Relaxed structures from a DFT study of Cd on Si's site in Si2CN4 (Aea2)

They can include metastable forms and reference structures, such as a clean host or a free molecule. Learned potentials proposed many of the starting structures, and made any amorphous part.

A periodic cell (C24CdN96Si47, charge -2), relaxed in r2SCAN:
168
Lattice="0 -13.9259 0 0 0 -14.5487 10.9346 -6.963 -7.2743" pbc="T T T"
C 10.577 -7.282 -21.21
N 10.133 -16.72 -21.015
N 10.133 -20.141 -20.887
Si 7.641 -18.11 -19.395
Si 10.335 -16.672 -19.378
Si 8.772 -9.791 -19.421
N 8.39 -8.176 -19.132
C 8.12 -6.998 -19.137
N 7.797 -5.84 -19.058
C 10.896 -13.93 -18.906
N 10.578 -15.083 -18.769
N 7.555 -10.768 -18.667
N 10.279 -10.167 -18.668
N 8.858 -17.194 -18.603
Si 8.695 -16.788 -16.959
Si 7.708 -11.131 -16.992
Si 4.944 -9.821 -16.975
Si 10.43 -9.763 -17.002
Si 5.972 -4.174 -16.972
N 10.777 -8.126 -16.766
N 8.245 -15.171 -16.67
C 8.178 -13.968 -16.739
N 8.101 -12.762 -16.747
N 5.329 -8.192 -16.701
C 5.443 -6.993 -16.738
N 5.553 -5.791 -16.715
N 3.435 -10.211 -16.253
N 7.487 -17.77 -16.208
N 10.226 -17.095 -16.222
N 6.193 -10.779 -16.243
N 8.925 -10.153 -16.238
N 4.77 -3.196 -16.216
Si 10.387 -16.736 -14.556
Si 6.042 -11.107 -14.556
Si 3.269 -9.911 -14.551
Si 8.764 -9.785 -14.564
Si 7.643 -18.083 -14.532
Si 4.912 -16.749 -14.548
Cd 0.292 -11.588 -14.488
Si 2.241 -4.266 -14.54
N 5.273 -15.117 -14.292
N 10.719 -15.093 -14.297
C 5.472 -13.927 -14.312
C 10.919 -13.906 -14.332
N 5.68 -12.739 -14.272
N 2.856 -8.262 -14.32
N 8.376 -8.16 -14.312
C 2.797 -7.062 -14.332
C 8.19 -6.97 -14.296
N 2.761 -5.849 -14.285
N 8.002 -5.781 -14.217
N 0.142 -1.42 -14.215
N 6.135 -17.705 -13.786
N 8.867 -17.101 -13.817
N 2.255 -10.952 -13.759
N 7.567 -10.765 -13.81
N 4.866 -10.091 -13.839
N 10.277 -10.121 -13.802
N 0.697 -4.023 -13.804
N 3.402 -3.202 -13.8
Si 4.954 -9.768 -12.156
Si 8.725 -16.735 -12.138
Si 2.219 -11.102 -12.118
Si 7.707 -11.086 -12.124
Si 10.443 -9.773 -12.118
Si 0.569 -4.208 -12.102
Si 5.989 -4.125 -12.108
Si 3.263 -2.78 -12.137
N 2.922 -15.079 -11.898
N 8.319 -15.106 -11.898
C 8.203 -13.908 -11.89
N 5.333 -8.138 -11.87
C 5.464 -6.941 -11.882
C 2.707 -13.894 -11.782
N 8.082 -12.708 -11.825
N 10.851 -8.159 -11.845
N 5.596 -5.743 -11.827
N 0.284 -5.804 -11.67
N 2.498 -12.721 -11.593
N 7.511 -17.702 -11.374
N 10.239 -17.078 -11.429
N 0.691 -10.661 -11.393
N 6.188 -10.716 -11.393
N 3.459 -10.12 -11.37
N 8.919 -10.105 -11.378
N 2.068 -3.755 -11.37
N 4.78 -3.143 -11.375
Si 7.671 -18.065 -9.693
Si 10.443 -16.861 -9.712
Si 4.944 -16.7 -9.704
Si 0.531 -11.058 -9.733
Si 6.027 -11.063 -9.717
Si 8.797 -9.782 -9.686
Si 3.291 -9.747 -9.715
Si 2.231 -4.105 -9.699
N 5.278 -15.064 -9.466
C 0.002 -13.89 -9.506
C 5.473 -13.877 -9.479
N 0.157 -12.696 -9.451
C 8.235 -6.968 -9.453
C 2.78 -6.917 -9.457
N 7.947 -5.799 -9.476
N 10.835 -15.225 -9.42
N 5.673 -12.69 -9.43
N 2.941 -8.111 -9.443
N 8.513 -8.142 -9.385
N 2.627 -5.721 -9.405
N 2.048 -10.689 -8.97
N 7.535 -10.706 -8.961
N 4.811 -10.097 -8.967
N 0.715 -3.75 -8.953
N 6.157 -17.667 -8.948
N 8.908 -17.152 -8.947
N 10.279 -10.246 -8.947
N 3.434 -3.128 -8.944
Si 8.69 -16.672 -7.277
N 7.944 -15.12 -7.306
Si 2.21 -11.054 -7.299
Si 7.698 -11.103 -7.292
Si 10.487 -9.904 -7.264
Si 4.975 -9.748 -7.294
Si 0.553 -4.124 -7.284
Si 5.991 -4.104 -7.27
Si 3.273 -2.773 -7.268
C 8.013 -13.924 -7.181
C 2.733 -13.882 -7.053
N 2.593 -12.686 -7.055
C 5.46 -6.924 -7.065
N 5.544 -5.723 -7.053
N 2.872 -15.081 -6.995
N 8.059 -12.724 -7.015
N 5.364 -8.127 -7.02
N 0.181 -5.752 -7.035
N 3.453 -10.097 -6.568
N 7.503 -17.726 -6.517
N 0.699 -10.706 -6.546
N 6.188 -10.718 -6.542
N 8.93 -10.167 -6.539
N 2.063 -3.764 -6.531
N 4.784 -3.122 -6.514
Si 0.549 -11.08 -4.864
Si 6.037 -11.096 -4.872
Si 3.309 -9.784 -4.882
Si 2.216 -4.149 -4.86
Si 4.925 -16.725 -4.826
C 0.037 -13.921 -4.654
N 0.158 -12.725 -4.694
C 5.464 -13.911 -4.611
N 5.66 -12.724 -4.639
N 2.941 -8.158 -4.595
C 2.773 -6.966 -4.639
N 2.609 -5.772 -4.628
N 5.263 -15.097 -4.525
N 2.11 -10.779 -4.195
N 6.133 -17.694 -4.087
N 4.821 -10.137 -4.12
N 0.698 -3.824 -4.108
N 3.409 -3.178 -4.092
Si 2.22 -11.177 -2.503
N 2.759 -12.794 -2.361
Si 0.55 -4.243 -2.436
Si 3.241 -2.861 -2.404
C 2.781 -13.99 -2.251
C 0.041 -7.07 -2.21
N 0.18 -5.868 -2.227
N 2.818 -15.191 -2.096
N 0.67 -10.981 -1.957
N 2.064 -3.891 -1.673

A periodic cell (C24CdN96Si47, charge +2), relaxed in r2SCAN with forces of up to 0.10 eV/Å left:
168
Lattice="0 -13.9259 0 0 0 -14.5487 10.9346 -6.963 -7.2743" pbc="T T T"
N 10.702 -8.21 -21.625
C 10.771 -7.053 -21.633
N 10.214 -17.087 -20.993
Si 7.689 -18.113 -19.394
Si 10.392 -16.799 -19.367
Si 8.738 -9.836 -19.402
C 8.213 -7.022 -19.178
N 8.096 -5.824 -19.189
N 8.339 -8.223 -19.116
N 10.831 -15.195 -18.974
N 7.544 -10.843 -18.681
N 10.264 -10.181 -18.667
N 6.15 -17.826 -18.625
N 8.882 -17.166 -18.583
Si 4.978 -9.921 -17.063
Si 7.724 -11.183 -17.003
Si 10.416 -9.781 -16.996
Si 6.012 -4.24 -16.952
Si 8.69 -16.792 -16.931
N 10.762 -8.138 -16.791
C 8.149 -13.999 -16.702
N 8.076 -12.794 -16.685
C 10.889 -6.947 -16.668
N 5.624 -5.962 -16.679
N 8.202 -15.201 -16.65
C 5.325 -7.082 -16.43
N 6.197 -10.803 -16.264
N 3.464 -10.182 -16.287
N 8.907 -10.173 -16.254
N 7.514 -17.838 -16.19
N 10.221 -17.057 -16.189
N 4.994 -8.275 -16.179
N 4.782 -3.305 -16.2
Si 3.848 -9.161 -14.982
Si 6.024 -11.135 -14.571
Si 8.74 -9.799 -14.579
Si 2.207 -4.112 -14.557
Si 7.69 -18.107 -14.493
Si 4.97 -16.779 -14.545
Si 10.393 -16.695 -14.515
N 5.348 -15.132 -14.367
N 8.288 -8.187 -14.359
N 10.728 -15.066 -14.253
C 5.467 -13.936 -14.341
C 10.921 -13.877 -14.296
N 5.538 -12.725 -14.255
C 8.177 -6.99 -14.283
C 2.642 -6.939 -14.271
N 2.787 -12.72 -14.185
N 2.748 -8.163 -14.239
N 2.549 -5.752 -14.244
N 8.031 -5.8 -14.156
N 4.809 -10.06 -13.876
N 6.168 -17.729 -13.761
N 8.884 -17.097 -13.781
N 7.534 -10.791 -13.833
N 10.257 -10.095 -13.819
N 0.702 -3.799 -13.78
N 3.439 -3.177 -13.798
N 2.496 -11.888 -13.493
Si 4.902 -9.747 -12.17
Si 8.751 -16.721 -12.102
Si 7.67 -11.1 -12.142
Si 10.409 -9.736 -12.141
Si 0.55 -4.209 -12.098
Si 6.037 -4.137 -12.076
Si 3.3 -2.874 -12.116
N 2.901 -15.14 -11.914
N 8.326 -15.105 -11.853
C 8.175 -13.911 -11.865
N 5.143 -8.111 -11.891
C 5.412 -6.934 -11.863
N 0.203 -5.841 -11.88
N 8.007 -12.715 -11.818
N 10.763 -8.116 -11.842
C 0.045 -7.04 -11.819
N 5.659 -5.76 -11.785
Si 2.246 -11.332 -11.605
C 2.761 -14.029 -11.504
N 10.273 -17.05 -11.386
N 6.131 -10.703 -11.432
N 3.406 -10.156 -11.364
N 8.885 -10.113 -11.408
N 2.069 -3.804 -11.367
N 4.805 -3.165 -11.356
N 7.549 -17.706 -11.337
N 0.653 -10.888 -11.326
N 2.617 -12.88 -11.115
Si 7.715 -18.039 -9.656
Si 10.483 -16.782 -9.683
Si 4.97 -16.711 -9.678
Si 5.99 -11.067 -9.746
Si 8.737 -9.763 -9.735
Si 3.268 -9.711 -9.668
Si 2.234 -4.103 -9.672
Si 0.465 -11.119 -9.595
N 5.333 -15.08 -9.454
C 5.486 -13.885 -9.489
N 5.625 -12.688 -9.478
N 10.891 -15.155 -9.397
N 2.873 -8.108 -9.445
N 8.424 -8.127 -9.445
C 2.752 -6.909 -9.44
C 8.264 -6.934 -9.432
N 2.631 -5.715 -9.379
N 8.145 -5.734 -9.325
N 0.079 -12.718 -9.225
N 2.036 -10.717 -8.968
N 7.502 -10.702 -8.994
N 10.245 -10.182 -8.969
N 4.786 -10.096 -8.976
N 0.711 -3.749 -8.954
N 6.182 -17.687 -8.934
N 8.947 -17.096 -8.909
N 3.442 -3.112 -8.942
Cd 10.709 -18.895 -7.5
Si 2.219 -11.06 -7.272
Si 7.651 -11.116 -7.332
Si 10.369 -9.954 -7.296
Si 4.97 -9.747 -7.298
Si 0.549 -4.104 -7.276
Si 6.011 -4.126 -7.259
Si 3.292 -2.762 -7.257
Si 8.762 -16.709 -7.22
C 8.182 -13.913 -7.078
N 8.074 -12.712 -7.082
N 2.942 -15.063 -6.971
N 8.286 -15.106 -7.015
C 2.78 -13.869 -7.024
N 2.627 -12.673 -7.021
N 5.423 -8.151 -7.022
C 5.513 -6.947 -7.046
N 0.176 -5.724 -7.006
N 5.615 -5.749 -7.008
N 6.152 -10.774 -6.569
N 3.441 -10.06 -6.566
N 7.519 -17.709 -6.505
N 0.705 -10.692 -6.535
N 8.874 -10.166 -6.541
N 2.061 -3.731 -6.531
N 4.798 -3.157 -6.506
Si 6.032 -11.168 -4.907
Si 0.563 -11.056 -4.852
Si 3.304 -9.726 -4.887
Si 2.207 -4.112 -4.865
Si 4.97 -16.777 -4.824
C 5.495 -13.971 -4.595
C 0.018 -13.886 -4.632
N 5.576 -12.765 -4.621
N 0.205 -12.698 -4.633
C 2.786 -6.922 -4.606
N 2.561 -5.74 -4.599
N 5.411 -15.172 -4.499
N 3.027 -8.103 -4.533
N 2.114 -10.715 -4.161
N 4.866 -10.099 -4.177
N 0.691 -3.754 -4.117
N 3.439 -3.176 -4.092
Si 2.213 -11.134 -2.483
Si 0.542 -4.177 -2.462
Si 3.289 -2.844 -2.421
C 2.858 -13.947 -2.269
N 2.75 -12.75 -2.346
C 0.07 -6.997 -2.184
N 0.197 -5.793 -2.175
N 2.983 -15.139 -2.098
N 0.707 -10.899 -1.83
N 2.045 -3.786 -1.677

A periodic cell (C24CdN96Si47, charge +4), relaxed in r2SCAN with forces of up to 0.13 eV/Å left:
168
Lattice="0 -13.9259 0 0 0 -14.5487 10.9346 -6.963 -7.2743" pbc="T T T"
C 10.816 -7.15 -21.336
N 10.395 -16.985 -21.238
N 10.511 -19.935 -21.051
Si 7.693 -18.046 -19.354
Si 10.517 -16.793 -19.412
Si 8.772 -9.79 -19.371
N 7.967 -5.791 -19.17
N 8.422 -8.158 -18.977
C 8.202 -6.979 -19.049
N 8.987 -17.148 -18.691
N 7.523 -10.758 -18.67
N 10.276 -10.212 -18.658
N 6.175 -17.711 -18.631
Si 8.773 -16.788 -16.984
Si 7.695 -11.163 -16.999
Si 10.441 -9.863 -16.976
Si 4.954 -9.848 -16.994
Si 6.01 -4.157 -16.96
N 8.356 -15.182 -16.762
C 8.176 -13.989 -16.781
N 7.979 -12.801 -16.751
N 10.818 -8.233 -16.725
N 5.593 -5.881 -16.693
C 5.297 -6.997 -16.414
N 7.548 -17.795 -16.248
N 10.269 -17.153 -16.212
N 6.186 -10.74 -16.237
N 8.917 -10.215 -16.245
N 3.451 -10.113 -16.172
N 4.796 -3.191 -16.231
N 4.967 -8.191 -16.138
Si 3.882 -9.083 -14.879
Si 4.967 -16.72 -14.558
N 0.54 -10.45 -14.614
Si 8.756 -9.829 -14.574
Si 2.212 -4.065 -14.581
Si 7.698 -18.113 -14.545
Si 10.432 -16.761 -14.528
Si 6.016 -11.107 -14.546
N 8.334 -8.204 -14.354
N 2.629 -5.713 -14.394
N 5.333 -15.09 -14.313
N 10.807 -15.142 -14.299
C 5.435 -13.889 -14.322
N 5.51 -12.682 -14.271
C 8.194 -7.008 -14.326
C 2.68 -6.891 -14.275
N 0.257 -1.326 -14.324
N 8.025 -5.814 -14.247
N 2.759 -8.116 -14.129
N 6.172 -17.709 -13.823
N 8.909 -17.127 -13.805
N 7.54 -10.803 -13.816
N 10.276 -10.162 -13.836
N 4.854 -9.996 -13.82
N 0.681 -3.911 -13.819
N 3.445 -3.153 -13.811
N 2.703 -12.716 -12.402
C 2.793 -13.924 -12.193
Si 10.422 -9.776 -12.173
Si 8.741 -16.728 -12.146
Si 7.663 -11.119 -12.131
Si 4.944 -9.721 -12.117
Si 0.572 -4.202 -12.129
Si 5.997 -4.116 -12.146
Si 3.284 -2.824 -12.141
N 2.9 -15.083 -11.963
C 10.913 -20.873 -11.863
N 8.38 -15.114 -11.872
C 8.162 -13.928 -11.871
N 0.014 -8.242 -11.898
N 10.731 -8.133 -11.938
C 0.134 -7.036 -11.884
N 7.935 -12.748 -11.797
Si 2.286 -11.265 -11.826
N 5.129 -8.089 -11.773
C 5.39 -6.911 -11.835
N 0.273 -5.845 -11.817
N 5.633 -5.734 -11.831
N 7.517 -17.697 -11.407
N 0.728 -10.869 -11.377
N 6.155 -10.678 -11.375
N 8.919 -10.182 -11.411
N 2.077 -3.779 -11.385
N 4.801 -3.124 -11.388
N 10.246 -17.075 -11.328
N 3.432 -10.167 -11.345
Si 7.652 -18.023 -9.753
Si 8.754 -9.79 -9.76
Si 4.954 -16.678 -9.71
Si 10.303 -16.575 -9.704
Si 5.983 -11.04 -9.691
N 8.368 -8.107 -9.697
Si 2.257 -4.136 -9.703
Si 0.529 -11.185 -9.642
Si 3.231 -9.741 -9.644
C 8.238 -6.926 -9.642
C 5.493 -13.864 -9.457
C 2.743 -6.945 -9.466
C 0.033 -0.079 -9.461
N 5.39 -15.068 -9.441
N 10.667 -14.992 -9.373
N 0.189 -12.806 -9.424
N 5.599 -12.662 -9.413
N 2.757 -8.154 -9.433
N 2.736 -5.741 -9.441
N 8.139 -5.717 -9.402
N 6.16 -17.698 -8.963
N 8.822 -17.016 -8.963
N 7.498 -10.641 -8.952
N 10.237 -10.111 -8.959
N 0.73 -3.857 -8.96
N 3.444 -3.117 -8.961
N 2.058 -10.799 -8.926
N 4.757 -10.073 -8.922
Si 8.721 -16.573 -7.323
Si 7.676 -10.976 -7.28
Si 10.473 -9.791 -7.271
Si 0.575 -4.178 -7.275
Si 6.04 -4.129 -7.294
Si 3.303 -2.812 -7.275
Si 2.201 -11.138 -7.217
Si 4.873 -9.747 -7.237
Cd 8.51 -5.879 -7.133
N 6.092 -5.844 -7.057
C 2.803 -13.932 -6.978
C 8.233 -13.801 -6.993
N 8.058 -12.617 -7.018
N 5.119 -8.062 -6.976
C 0.048 -6.986 -7.018
C 5.55 -6.952 -7.042
N 3.045 -15.111 -6.947
N 8.411 -15.002 -6.903
N 2.578 -12.748 -6.943
N 0.232 -5.797 -6.95
N 7.61 -17.668 -6.525
N 0.698 -10.763 -6.455
N 6.165 -10.626 -6.52
N 8.904 -10.005 -6.532
N 2.088 -3.775 -6.536
N 4.817 -3.251 -6.513
N 3.391 -10.14 -6.445
Si 4.973 -16.71 -4.853
Si 6.001 -11.075 -4.868
Si 2.248 -4.097 -4.854
Si 0.535 -11.116 -4.768
Si 3.207 -9.745 -4.763
N 5.44 -15.097 -4.673
C 5.483 -13.89 -4.681
N 5.531 -12.681 -4.643
C 2.744 -6.918 -4.562
N 2.668 -5.714 -4.56
N 2.84 -8.122 -4.489
N 0.143 -12.72 -4.445
N 4.806 -10.044 -4.105
N 0.728 -3.73 -4.126
N 3.456 -3.097 -4.108
N 2.006 -10.712 -3.914
Si 0.565 -4.039 -2.455
Si 3.3 -2.71 -2.438
N 3.03 -14.977 -2.176
Si 2.164 -11.062 -2.214
C 0.004 -6.849 -2.175
N 0.278 -5.687 -2.176
C 2.657 -13.84 -2.045
N 2.286 -12.694 -1.863
N 2.058 -3.647 -1.686
N 0.614 -10.45 -1.38

A periodic cell (C24CdN96Si47, charge +1, atomic moments summing to 0.7 μB), relaxed in r2SCAN with forces of up to 0.12 eV/Å left:
168
Lattice="0 -13.9259 0 0 0 -14.5487 10.9346 -6.963 -7.2743" pbc="T T T"
N 10.691 -8.198 -21.622
C 10.786 -7.042 -21.605
N 10.199 -17.066 -20.992
Si 7.673 -18.107 -19.392
Si 10.385 -16.786 -19.363
Si 8.742 -9.831 -19.399
C 8.194 -7.018 -19.176
N 8.051 -5.822 -19.178
N 8.336 -8.217 -19.12
N 10.759 -15.165 -18.967
N 7.546 -10.833 -18.676
N 10.267 -10.167 -18.663
N 6.134 -17.811 -18.622
N 8.869 -17.169 -18.586
Si 4.972 -9.903 -17.054
Si 7.721 -11.176 -16.997
Si 10.421 -9.773 -16.991
Si 8.692 -16.799 -16.932
Si 5.995 -4.227 -16.948
N 10.762 -8.135 -16.771
C 10.905 -20.867 -16.684
C 8.149 -13.998 -16.703
N 8.067 -12.793 -16.693
N 5.598 -5.947 -16.678
N 8.214 -15.2 -16.648
C 5.302 -7.07 -16.431
N 6.198 -10.783 -16.259
N 3.459 -10.18 -16.291
N 8.909 -10.171 -16.251
N 7.503 -17.835 -16.192
N 10.223 -17.075 -16.198
N 4.974 -8.263 -16.182
N 4.774 -3.281 -16.197
Si 3.812 -9.183 -14.963
Si 6.02 -11.11 -14.562
Si 8.743 -9.788 -14.579
Si 2.21 -4.097 -14.55
Si 7.673 -18.092 -14.494
Si 4.952 -16.745 -14.541
Si 10.391 -16.7 -14.53
N 5.328 -15.102 -14.359
N 8.304 -8.17 -14.367
N 10.721 -15.064 -14.284
C 5.442 -13.904 -14.331
C 10.917 -13.875 -14.301
C 8.17 -6.975 -14.285
C 2.638 -6.927 -14.272
N 5.549 -12.699 -14.25
N 2.728 -8.151 -14.242
N 8.005 -5.788 -14.153
N 2.556 -5.739 -14.243
N 2.613 -12.533 -14.099
N 4.835 -10.015 -13.872
N 6.155 -17.698 -13.766
N 8.879 -17.09 -13.788
N 7.539 -10.774 -13.829
N 10.258 -10.087 -13.815
N 0.701 -3.787 -13.78
N 3.429 -3.157 -13.79
N 2.337 -11.483 -13.608
Si 4.899 -9.726 -12.159
Si 8.743 -16.708 -12.11
Si 7.669 -11.081 -12.139
Si 10.41 -9.727 -12.136
Si 0.553 -4.196 -12.097
Si 6.018 -4.108 -12.083
Si 3.277 -2.824 -12.104
N 2.858 -15.133 -11.861
N 8.33 -15.086 -11.87
C 8.178 -13.892 -11.874
N 5.181 -8.093 -11.873
C 5.418 -6.91 -11.859
N 0.189 -5.822 -11.889
N 8.016 -12.697 -11.818
Si 2.25 -11.288 -11.803
N 10.773 -8.107 -11.843
C 0.006 -7.018 -11.82
N 5.637 -5.729 -11.795
C 2.742 -13.976 -11.562
N 10.262 -17.043 -11.394
N 6.136 -10.685 -11.428
N 3.412 -10.128 -11.364
N 8.887 -10.098 -11.403
N 2.07 -3.81 -11.366
N 4.795 -3.136 -11.357
N 7.534 -17.683 -11.346
N 0.67 -10.831 -11.335
N 2.611 -12.823 -11.197
Si 7.695 -18.032 -9.668
Si 10.472 -16.803 -9.685
Si 4.955 -16.694 -9.68
Si 5.991 -11.058 -9.746
Si 8.739 -9.758 -9.727
Si 3.265 -9.725 -9.682
Si 2.233 -4.11 -9.673
Si 0.499 -11.107 -9.629
C 5.476 -13.874 -9.483
N 5.636 -12.681 -9.482
N 10.879 -15.168 -9.394
N 5.315 -15.067 -9.43
N 2.89 -8.11 -9.437
N 8.435 -8.128 -9.419
C 2.757 -6.913 -9.431
C 8.236 -6.937 -9.444
N 2.628 -5.717 -9.363
N 8.061 -5.745 -9.386
N 0.102 -12.711 -9.27
N 7.506 -10.702 -8.99
N 10.245 -10.187 -8.964
N 4.79 -10.093 -8.973
N 6.17 -17.669 -8.935
N 8.935 -17.109 -8.917
N 2.038 -10.698 -8.946
N 0.708 -3.753 -8.95
N 3.433 -3.112 -8.936
Cd 10.896 -18.856 -7.397
Si 7.651 -11.118 -7.328
Si 2.218 -11.043 -7.267
Si 10.37 -9.939 -7.293
Si 4.971 -9.739 -7.302
Si 0.546 -4.103 -7.272
Si 5.996 -4.113 -7.263
Si 3.282 -2.751 -7.256
Si 8.753 -16.724 -7.231
N 8.26 -15.115 -7.053
C 8.163 -13.92 -7.089
N 8.059 -12.717 -7.069
C 5.502 -6.936 -7.054
N 2.924 -15.051 -6.976
C 2.771 -13.855 -7.019
N 2.626 -12.659 -7
N 5.433 -8.141 -7.027
N 0.172 -5.721 -6.985
N 5.58 -5.734 -7.017
N 6.155 -10.761 -6.564
N 3.447 -10.048 -6.56
N 7.505 -17.712 -6.505
N 0.702 -10.679 -6.53
N 8.875 -10.168 -6.538
N 2.056 -3.723 -6.524
N 4.79 -3.141 -6.502
Si 6.034 -11.15 -4.901
Si 3.308 -9.714 -4.885
Si 2.204 -4.097 -4.858
Si 4.957 -16.761 -4.82
Si 0.563 -11.041 -4.85
C 5.49 -13.954 -4.592
C 0.024 -13.876 -4.634
N 0.206 -12.687 -4.642
N 5.585 -12.75 -4.616
C 2.795 -6.904 -4.603
N 2.568 -5.722 -4.584
N 5.396 -15.154 -4.5
N 3.039 -8.083 -4.543
N 2.111 -10.689 -4.164
N 4.868 -10.083 -4.171
N 0.686 -3.751 -4.111
N 3.429 -3.155 -4.087
N 2.786 -12.753 -2.454
Si 2.218 -11.144 -2.49
Si 0.54 -4.183 -2.456
Si 3.276 -2.823 -2.412
C 2.866 -13.94 -2.287
C 0.063 -7.011 -2.185
N 0.193 -5.805 -2.185
N 2.96 -15.13 -2.069
N 0.697 -10.927 -1.866
N 2.043 -3.789 -1.676

A periodic cell (C24CdN96Si47, charge -4), relaxed in r2SCAN:
168
Lattice="0 -13.9259 0 0 0 -14.5487 10.9346 -6.963 -7.2743" pbc="T T T"
C 10.651 -7.247 -21.132
N 10.139 -16.694 -21.012
N 10.321 -20.122 -20.652
Si 7.644 -18.09 -19.399
Si 10.352 -16.657 -19.37
Si 8.757 -9.784 -19.414
N 8.329 -8.174 -19.155
C 8.085 -6.992 -19.157
N 7.778 -5.829 -19.088
C 10.866 -13.909 -18.924
N 10.594 -15.072 -18.763
N 7.541 -10.768 -18.661
N 10.274 -10.123 -18.674
N 6.137 -17.677 -18.628
N 8.866 -17.187 -18.613
Si 8.728 -16.797 -16.957
Si 7.683 -11.134 -16.979
Si 4.934 -9.804 -16.98
Si 10.408 -9.74 -16.993
Si 5.988 -4.149 -16.959
C 10.865 -20.837 -16.817
N 10.599 -8.086 -16.77
C 5.441 -6.97 -16.755
N 8.262 -15.174 -16.692
C 8.16 -13.974 -16.735
N 8.02 -12.772 -16.734
N 5.333 -8.17 -16.738
N 5.545 -5.768 -16.715
N 7.503 -17.761 -16.207
N 10.227 -17.149 -16.24
N 6.168 -10.756 -16.228
N 3.43 -10.175 -16.243
N 8.895 -10.161 -16.24
N 4.777 -3.172 -16.209
Si 10.557 -16.609 -14.621
Si 8.797 -9.795 -14.561
Si 7.729 -18.022 -14.525
Si 4.936 -16.708 -14.541
Si 6.019 -11.041 -14.532
Si 3.263 -9.856 -14.541
Si 2.248 -4.204 -14.522
Cd 0.308 -11.563 -14.444
N 2.837 -8.205 -14.359
N 5.266 -15.058 -14.316
C 5.452 -13.866 -14.305
N 8.491 -8.127 -14.31
C 2.782 -7.005 -14.337
C 8.284 -6.935 -14.287
N 2.747 -5.794 -14.267
N 0.102 -1.36 -14.331
N 5.639 -12.675 -14.238
N 8.077 -5.743 -14.205
N 8.947 -16.987 -13.857
N 6.192 -17.634 -13.794
N 7.539 -10.7 -13.798
N 10.275 -10.257 -13.814
N 4.851 -10.014 -13.816
N 0.706 -3.949 -13.796
N 3.427 -3.159 -13.784
N 2.269 -10.893 -13.731
Si 8.794 -16.672 -12.176
Si 10.45 -9.832 -12.164
Si 2.256 -11.032 -12.082
Si 7.67 -11.039 -12.116
Si 4.918 -9.672 -12.118
Si 0.569 -4.178 -12.09
Si 6.019 -4.043 -12.116
Si 3.244 -2.77 -12.103
N 10.883 -8.206 -11.952
N 2.84 -15.071 -11.865
N 8.429 -15.041 -11.876
C 8.228 -13.853 -11.884
N 5.362 -8.05 -11.887
C 5.483 -6.853 -11.878
C 2.721 -13.864 -11.777
N 8.006 -12.668 -11.814
N 5.632 -5.657 -11.825
N 0.171 -5.768 -11.743
N 2.605 -12.673 -11.622
N 7.544 -17.611 -11.397
N 10.268 -17.09 -11.424
N 0.701 -10.654 -11.4
N 6.155 -10.649 -11.381
N 8.92 -10.096 -11.386
N 2.084 -3.802 -11.357
N 4.798 -3.067 -11.385
N 3.427 -9.987 -11.322
Si 7.69 -17.999 -9.72
Si 10.462 -16.851 -9.713
Si 4.926 -16.672 -9.698
Si 0.553 -11.064 -9.74
Si 5.964 -10.989 -9.705
Si 8.787 -9.754 -9.705
Si 3.184 -9.558 -9.627
Si 2.206 -4.222 -9.649
N 10.876 -15.213 -9.453
C 5.421 -13.825 -9.466
N 0.167 -12.699 -9.524
C 8.258 -6.918 -9.499
N 7.994 -5.741 -9.521
N 5.232 -15.017 -9.445
N 5.61 -12.632 -9.431
N 8.524 -8.097 -9.432
N 2.448 -5.786 -9.252
N 2.699 -8.078 -9.164
N 6.183 -17.607 -8.962
N 2.075 -10.785 -8.986
N 7.506 -10.654 -8.973
N 4.776 -10.002 -8.957
N 0.714 -3.637 -8.964
N 3.444 -3.174 -8.95
N 8.922 -17.104 -8.946
N 10.257 -10.241 -8.949
C 2.096 -6.968 -8.808
C 0.835 -7.028 -7.732
N 0.389 -8.215 -7.41
Si 0.582 -4.279 -7.357
Si 8.698 -16.642 -7.273
N 7.941 -15.093 -7.285
Si 2.206 -11.09 -7.31
Si 7.676 -11.062 -7.308
Si 10.469 -9.87 -7.27
Si 4.936 -9.711 -7.284
Si 6.003 -4.087 -7.295
Si 3.257 -2.815 -7.282
C 8.006 -13.893 -7.196
N 0.337 -5.905 -7.249
C 2.755 -13.91 -7.053
N 8.048 -12.689 -7.068
C 5.448 -6.909 -7.051
N 5.583 -5.715 -7.116
N 2.894 -15.108 -7.03
N 2.625 -12.714 -7.01
N 5.332 -8.103 -6.91
N 3.442 -10.131 -6.55
N 7.51 -17.707 -6.525
N 0.69 -10.792 -6.547
N 6.17 -10.695 -6.546
N 8.916 -10.147 -6.54
N 2.056 -3.767 -6.517
N 4.785 -3.138 -6.518
Si 0.551 -11.12 -4.875
Si 6.027 -11.09 -4.879
Si 3.287 -9.802 -4.882
Si 2.209 -4.168 -4.87
Si 4.916 -16.737 -4.836
N 5.662 -12.73 -4.672
C 0.057 -0.038 -4.669
C 5.448 -13.914 -4.636
N 0.17 -12.766 -4.609
N 2.932 -8.174 -4.574
C 2.765 -6.982 -4.624
N 2.624 -5.784 -4.59
N 5.229 -15.097 -4.541
N 2.104 -10.798 -4.176
N 4.806 -10.15 -4.114
N 0.699 -3.845 -4.093
N 3.411 -3.199 -4.088
Si 2.218 -11.158 -2.482
Si 0.549 -4.228 -2.423
Si 3.25 -2.854 -2.409
N 2.77 -12.769 -2.297
C 2.799 -13.969 -2.237
C 0.074 -7.057 -2.196
N 0.21 -5.854 -2.157
N 2.847 -15.172 -2.127
N 0.674 -10.97 -1.917
N 2.061 -3.853 -1.659
